First-principles data

ordered BaZr0.5Ti0.5O3 [#225] by rSCAN -> calculated Eg 2.78 eV; vs measured: BaZr0.5Ti0.5O3 (alloy, Pm-3m): band gap 3.3 eV (diffuse reflectance)
HfCu2 [P6/mmm], +0.75% biaxial strain in the (0001) plane by SG4 -> lowest optical-branch frequency at the BZ center (negative for an imaginary mode) 113.1 1/cm